Al5P4Sb in Imm2 was studied in GFN1-xTB (tight binding), where its bulk modulus equals 71 GPa. 1T-NbS2 in P-3m1 was studied in PBE+D3(BJ), where its bulk modulus equals 52 GPa. In the lab, NbS2 (phase not stated) shows a bulk modulus of 57 GPa. Within SevenNet-0 (machine-learned potential), ScInSi2O7 in C2 is found to have a bulk modulus of 150 GPa. AlGa4P5 in I-4m2 was studied in PET-MAD-S 1.6 (machine-learned potential), where its bulk modulus equals 79 GPa. Within MACE-MPA-0 (machine-learned potential), In in I4/mmm (remark: doubtful) is found to have a bulk modulus of 29 GPa. In experiments on In (I4/mmm), the bulk modulus is 41.1 GPa (300 K). rocksalt ZnO in Fm-3m was studied in rigid-ion Morse (force field), where its bulk modulus equals 191 GPa. As measured, it has a bulk modulus of 191 GPa (powder, 300 K, X-ray P-V-T Birch-Murnaghan fit). HgSe2 in Pa-3 was studied in WC, where its bulk modulus equals 65 GPa. RuSi2 in Fm-3m (on the lattice of NiSi2) was studied in PET-OMat-S (machine-learned potential), where its bulk modulus equals 281 GPa. Ru5Ni in P-6m2 was studied in SevenNet-0 (machine-learned potential), where its bulk modulus equals 281 GPa. Within PBE, GaInSb2 in P3m1 is found to have a bulk modulus of 39 GPa. Within MEAM (force field), PdFe in R-3m is found to have a bulk modulus of 169 GPa. Al4PAs2Sb in Amm2 was studied in PBE, where its bulk modulus equals 64 GPa. Ge7Si in Pmn21 was studied in r2SCAN, where its bulk modulus equals 75 GPa. Within GFN1-xTB (tight binding), B4PAs2Sb in R3m is found to have a bulk modulus of 150 GPa. Within MACE-MPA-0+D3(BJ) (machine-learned potential), Ti2AlCuO6 in R3 is found to have a bulk modulus of 201 GPa. Within MACE-MPA-0 (machine-learned potential), Ga5InY2 in I4/mmm is found to have a bulk modulus of 62 GPa. Within PBEsol, FeCa2H6 in Fm-3m (on the lattice of Ca2OsH6) is found to have a bulk modulus of 43 GPa. Within PBEsol, AlGaSc2O6 in R3 is found to have a bulk modulus of 189 GPa. AlIn2P2As in I-4m2 (on the lattice of In2GaP2As) was studied in MACE-MPA-0 (machine-learned potential), where its bulk modulus equals 69 GPa. Hg2SSe in P3m1 was studied in PBE, where its bulk modulus equals 46 GPa. SnCd2GeAs4 in Aem2 was studied in PET-OMat-S (machine-learned potential), where its bulk modulus equals 46 GPa. Ni2CoFeSi8 in P4mm was studied in PET-OMat-S (machine-learned potential), where its bulk modulus equals 145 GPa. Within EAM (force field), Cu3Au-type Pt3Ti is found to have a bulk modulus of 220 GPa. Within SevenNet-0 (machine-learned potential), Ni4Hg3Si3 in Pm (remark: doubtful: it relaxed to a cell whose proportions differ from the given one's by over 8%) is found to have a bulk modulus of 72 GPa. Ni3Co3P2As4 in Cm was studied in MACE-MPA-0 (machine-learned potential), where its bulk modulus equals 148 GPa. Within MACE-MPA-0 (machine-learned potential), fcc Ag is found to have a bulk modulus of 82 GPa. Experimentally, Ag (Fm-3m) has a bulk modulus of 104 GPa (fcc, 293 K, adiabatic). Within PET-OMat-S (machine-learned potential), PtPdNi2 in I-4m2 is found to have a bulk modulus of 194 GPa. Zn5S3SeTe in R3m was studied in Stillinger-Weber (force field), where its bulk modulus equals 99 GPa. Within PBE, SnSi7 in P-43m is found to have a bulk modulus of 79 GPa. TaBi2SbO8 in Cm was studied in SevenNet-0 (machine-learned potential), where its bulk modulus equals 80 GPa. In4SbP3 in P-43m was studied in LDA, where its bulk modulus equals 63 GPa. RbLaAl2As2 in Pm was studied in PET-OMAD-S (machine-learned potential), where its bulk modulus equals 26 GPa.